formula & symmetry & system & experimental value & theory & remark & result \\
\hline
plutonium cobalt silicide PuCo2Si2 & Fmmm & - & - & DFT (r2SCAN) & - & density of states within about 0.4 eV of the Fermi level 0.731 states/eV per atom; spin polarisation near the Fermi level -3.86 %; largest spin moment on one atom 4.913 μB \\
Mo12Co3Ir & Fm-3 & - & - & rMS-RPBEl & - & density of states within about 0.4 eV of the Fermi level 0.948 states/eV per atom; spin polarisation near the Fermi level -19.00 %; largest spin moment on one atom 1.517 μB \\
Li-Nb-Ir-In compound LiNbIrIn & F-43m & - & - & DFT (PBEsol) & - & density 10.85 g/cm³; mean distance to the nearest neighbour 2.724 Å; lattice constant a 6.291 Å; mean distance from the In site to its 8 nearest neighbours 2.724 Å \\
Ca-Sc-Au compound Ca3ScAu4 & P4/mmm & -4.5% (001) biaxial strain & - & hybrid DFT (HSE06) & - & density of states within about 0.2 eV of the Fermi level 0.458 states/eV per atom \\
SiO2 & P6222 & - & SiO2 (amorphous): electron mass = 0.5 m_e (film, tunnelling effective mass, thermally grown thin oxide, Fowler-Nordheim tunnelling) & DFT (r2SCAN) & - & mean electron mass 0.52 electron masses \\
titanium tin platinum selenide TiSn2PtSe8 & Cm & - & - & rev-vdW-DF2 & - & volume 23.7 Å³ per atom \\
Ni-Cu-Ag-In compound Ni4CuAgIn6 & P2/m & - & - & DFT (r2SCAN) & - & energy of formation -0.14 eV per atom \\
Ru-Ir-Co compound RuIrCo & P3m1 & - & - & PBEsol+SOC & - & density of states within about 0.2 eV of the Fermi level 1.043 states/eV per atom; largest spin moment on one atom 1.518 μB; largest orbital moment on one atom, in size 0.090 μB \\
W-Ir-Pt compound W4IrPt3 & Fmm2 & uniaxial [010] strain of -0.8% & - & DFT (PBEsol) & - & density of states within about 0.2 eV of the Fermi level 0.548 states/eV per atom; energy relative to the unstrained cell 1.738 meV/atom; uniaxial stress, positive in tension -4.724 GPa \\
Fe6O & P-31m & - & - & r²SCAN-L & - & density of states within about 0.2 eV of the Fermi level 0.759 states/eV per atom; spin polarisation near the Fermi level -75.79 %; largest spin moment on one atom 2.785 μB \\
ZnGeP2 & Pmn21 & - & - & EV93 & - & median energy of the optical transitions 3.895 eV \\
SrBaZrVO6 & F-43m & - & - & DFT-LDA & - & density of states within about 0.2 eV of the Fermi level 0.373 states/eV per atom; spin polarisation near the Fermi level 64.30 %; largest spin moment on one atom 0.800 μB \\
Hf2SnSe6 & C2/m & - & - & rev-vdW-DF2 & - & energy of formation -0.97 eV per atom \\
C8H8OS2 & P-1 & +1% (001) biaxial strain & unstrained C8H8OS2 (P-1): volume = 10.56 Å³/atom (123 K, diffraction) & MACE-MPA-0+D3(BJ) (machine-learned potential) & doubtful: it relaxed to a cell whose proportions differ from the given one's by over 8% & volume 11.2 Å³ per atom \\
Ca2LaPt2PdPb3 & Amm2 & - & - & DFT (r2SCAN) & - & density of states within about 0.2 eV of the Fermi level 0.537 states/eV per atom \\
ordered Cs0.75Na0.25Te & Immm & uniaxial [001] strain of -1.6% & - & DFT (r2SCAN) & - & energy relative to the unstrained cell 0.892 meV/atom; uniaxial stress, positive in tension -0.346 GPa \\
La-Ru-Ga compound LaRu2Ga & Cmcm & - & - & DFT (PBEsol) & - & density 8.788 g/cm³; mean distance to the nearest neighbour 2.591 Å; lattice constant a 4.327 Å; lattice constant b 16.65 Å; lattice constant c 4.309 Å; mean distance from the Ga site to its 5 nearest neighbours 2.488 Å \\
magnesium indium oxide MgIn2O4 & Cmce & - & - & DFT (r2SCAN) & - & energy of formation -2.04 eV per atom \\
tungsten arsenide WAs2 & C2/m & -1.2% (100) biaxial strain & - & PET-MAD-S 1.6 (machine-learned potential) & - & energy relative to the unstrained cell 4.103 meV/atom; mean in-plane stress, positive in tension -3.125 GPa \\
RbH3Cu2S2O10 & C2/m & on the lattice of KH3Cu2S2O10 & - & DFT (r2SCAN) & - & mean distance to the nearest neighbour 1.469 Å; mean distance from the Rb site to its 8 nearest neighbours 2.771 Å \\
NaAlSiSe4 & I-4 & - & - & hybrid DFT (HSE06) & - & mean electron mass 0.79 electron masses \\
ordered Mg0.5Cd0.25Hg0.25Te & I-4 & -1.5% (001) biaxial strain & - & DFT (PBEsol) & - & hole mass (harmonic mean over directions) 0.246 m_e; energy relative to the unstrained cell 1.830 meV/atom; mean in-plane stress, positive in tension -0.565 GPa \\
ordered Cu2Cd0.5Hg0.5I4 & Amm2 & - & - & DFT (PBEsol) & - & mean electron mass 0.20 electron masses \\
Sr2GeO2Te2 & C2/m & at 3 gigapascals & - & hybrid DFT (HSE06) & - & volume 21.9 Å³ per atom \\